Calculations on the (0001) surface plane of rhombohedral MgTcO3 [R3c] with r2SCAN meta-GGA (remark: may be polar) yield a specific surface energy of 1.90 J/m2.

Calculations on the (0001) surface of T2-MgAl2C2 [P-3m1] with r2SCAN meta-GGA yield a VBM depth below vacuum of 4.01 eV.

Calculations on Ce2Cl4F [Ama2] with r²SCAN+U yield a largest local moment of 1.12 Bohr magnetons and a volume magnetization μ0M of 0.00 T.

With r²SCAN+U+rVV10, we obtain for monoclinic Ni2SnO5 [P2/c] a formation enthalpy of -1.22 eV atom⁻¹.

With r²SCAN+DMFT at 600 K, paramagnetic, we obtain for In2Cr2O7 [C2/m] (double counting: following, bands: r2scan, kelvin: 600) a computed energy gap of the paramagnetic state from dynamical mean-field theory of 1.3 eV, a largest long-lived local moment along one axis in paramagnetic DMFT of 1.84 Bohr magnetons and a largest DMFT instantaneous local moment m_inst along the spin quantisation axis of 2.21 Bohr magnetons.

With HSE06 hybrid DFT, we obtain for cubic Ba2PaVO6 [Fm-3m] a formation enthalpy of -3.26 eV atom⁻¹.

Calculations on orthorhombic Li2Fe3O5 [Pnna] with r²SCAN+U yield a largest local moment of 3.71 Bohr magnetons, a volume magnetization μ0M of 0.00 T and a magnetic energy difference ΔE = E_other − EFM (lowest-energy other order) of -206 meV per magnetic atom.

With LDA against the same mixture relaxed again, we obtain for trigonal B5C2N5 [P3m1] (compare: mixture) an E(compound) − E(competing-phase mixture) in DFT-LDA of 18 meV per atom.

Calculations on hexagonal TiCrC2 [P6_3/mmc] with r2SCAN meta-GGA yield an average volume per atom of 9.1 A^3/atom.

Calculations on monoclinic Cs2LiNbSe4 [C2] with HSE06 with spin-orbit coupling yield a HSE06 band-gap energy (SOC included) of 2.75 eV, a valence-band-edge spin splitting calculated with HSE06 of 8 meV, a conduction-band-edge spin splitting calculated with HSE06 of 3 meV, a HSE06 linear spin-splitting constant α_CBM of 0.06 eV Å, a proportion of Rashba-type spin texture at the CB edge calculated with HSE06 of 0.00 % and a single-axis share of the spin texture at the conduction band minimum in HSE06 of 56 %.

With r2SCAN meta-GGA, we obtain for CsK3CdAsP [R3m] a crystal density of 2.77 g/cm^3, a signed distance to the hull of all other phases (positive above) of 16 meV per atom and a cohesive energy of 2.01 eV atom⁻¹.

With the learned potential PET-MAD, at its own relaxed structure and not DFT's, we obtain for monoclinic Ba3Hf2O3S4 [C2/m] a V0 (MLIP-relaxed structure) of 21.89 A^3/atom, a ML-potential energy of formation for structures optimised with the same potential of -2.865 eV atom⁻¹ and a formation energy with respect to competing phases, with relaxations and energies from the same ML interatomic potential of 52 meV per atom.

Calculations on monoclinic K3Na2Sr3Nb4Mo4O24 [C2] (element: Nb) with r2SCAN meta-GGA yield a mean Nb 3d5/2 core-level shift due to screening of 0.31 eV.

Calculations on trigonal TiFeAs2 [P-3m1] with r2SCAN meta-GGA yield an average volume per atom of 18.7 A^3/atom.

Calculations on hexagonal Mg2Mo3O8 [P6_3mc] (compare: elements) with DFT (PBEsol) yield a GGA-PBEsol atomic volume of 10.90 A^3/atom and an energy of formation ΔEf (GGA-PBEsol) of -2.304 eV atom⁻¹. In experiments on it, the volume is 10.93 Å³/atom (293 K, diffraction).

Calculations on tetragonal HoOsIr2B [P4/mmm] with r2SCAN meta-GGA (remark: 4f moments left out) yield a net spin moment of 0.00 μB/atom.

With HSE06 hybrid DFT, we obtain for hexagonal WN2 [P-6m2] a B (HSE06) of 398 GPa, an elastic shear modulus μ at the HSE06 level of 259 GPa and an elastic modulus E at the HSE06 level of 639 GPa.

Calculations on monoclinic MgSc2S4 [C2/m] with r2SCAN meta-GGA yield a formation enthalpy of -2.04 eV atom⁻¹.

With r²SCAN+U, we obtain for monoclinic Mg3MnVO5 [Cm] an E(lowest collinear) − E(spin spiral) of 2.5 meV per magnetic atom, a spin-spiral twist rate q of 501 ° per nm, a spin-spiral period of 7 Å and a deviation from collinearity of the nearest mutually rotated spins in the spin spiral of 75 °.

With r²SCAN+U, we obtain for trigonal Cu6FeAlRh6O15 [P3m1] a formation enthalpy of -1.13 eV atom⁻¹.

Calculations on monoclinic RuPoBr6 [C2] with r²SCAN+rVV10 yield a formation enthalpy of -0.42 eV atom⁻¹.

With r²SCAN+rVV10, we obtain for hexagonal FeAl3O6 [P-6m2] a shear modulus G of 93 GPa and a tensile modulus of 246 GPa.

With r2SCAN meta-GGA, we obtain for monoclinic GeRu2O5 [C2/c] a net spin moment of 0.25 μB/atom.

With r2SCAN meta-GGA, we obtain for LiMgZnTa2N5 [Cc] a B0 of 115 GPa.